Computed values

We ran r2SCAN+rVV10 on Au2O2F6 (C2, No. 5) and found that its energy of formation is -0.92 eV per atom.
We ran r2SCAN meta-GGA on Al4CuCo2Mn (Cmmm, No. 65) and found that its energy of formation is -0.38 eV per atom.
When MnLaF6 (P-1, No. 2) is calculated with r2SCAN+U, the energy of formation is -3.64 eV per atom.
We ran r2SCAN meta-GGA on Be6C2O3 (P1, No. 1) (non-spin-polarized) and found that its energy of formation is -1.20 eV per atom.
We ran DFT (PBEsol) on Al3CrC3 (R3m, No. 160) and found that its energy of formation is 0.10 eV per atom.
We ran r2SCAN+rVV10 on PtSnO6C (P6_3mc, No. 186) and found that its energy of formation is -1.19 eV per atom.
When Y2RuO6 (C2/c) is calculated with r2SCAN+rVV10, the energy of formation is -2.66 eV per atom.
When NbV2Se2 (I4/mmm) is calculated with r2SCAN+rVV10, the energy of formation is -0.61 eV per atom.
When Sn3ZnSr3 (Imm2, No. 44) is calculated with r2SCAN meta-GGA, the energy of formation is -0.69 eV per atom.
We ran r2SCAN meta-GGA on Hf2AlO3 (Pmma, No. 51) and found that its energy of formation is -2.90 eV per atom.
When MgRu5 (P-6m2) is calculated with r2SCAN meta-GGA, the energy of formation is 0.06 eV per atom.
Experimentally, SiS2 (Ibam) has a formation enthalpy of -250 kJ/mol (298 K, thermochemical tables). We ran r2SCAN+rVV10 on CdI2-type silicon(IV) sulfide (non-spin-polarized) and found that its energy of formation is -0.66 eV per atom.
We ran r2SCAN+rVV10 on GaMg2PN4 (Pc, No. 7) and found that its energy of formation is -1.06 eV per atom.
We ran r2SCAN meta-GGA on Al12Nb (Im-3, No. 204) and found that its energy of formation is -0.06 eV per atom.
When TaLaBaO5 (P-1, No. 2) is calculated with r2SCAN meta-GGA, the energy of formation is -3.42 eV per atom.
When Nb11CrO12 (I4/mmm, No. 139) is calculated with r2SCAN meta-GGA, the energy of formation is -2.18 eV per atom.
We ran r2SCAN meta-GGA on Ti4Ru3Cu3 (Pnma) and found that its energy of formation is -0.53 eV per atom.
When Sc3Fe2Si3 (Cmcm) is calculated with r2SCAN meta-GGA, the energy of formation is -0.68 eV per atom.
We ran r2SCAN meta-GGA on W3Zr2B3 (C2/m, No. 12) (non-spin-polarized) and found that its energy of formation is -0.55 eV per atom.
We ran r2SCAN+U+rVV10 on MoSeF7 (P2_1, No. 4) and found that its energy of formation is -2.22 eV per atom.
When MnFeCo2 (P4/mmm) is calculated with r2SCAN meta-GGA, the energy of formation is -0.20 eV per atom.
When AlInAg2O4 (R-3m, No. 166) is calculated with r2SCAN meta-GGA, the energy of formation is -1.54 eV per atom.
When MoSnSe5 (P1, No. 1) is calculated with r2SCAN+rVV10, the energy of formation is -0.49 eV per atom.
We ran r2SCAN+U on V4HfO6 (P-31m, No. 162) and found that its energy of formation is -2.53 eV per atom.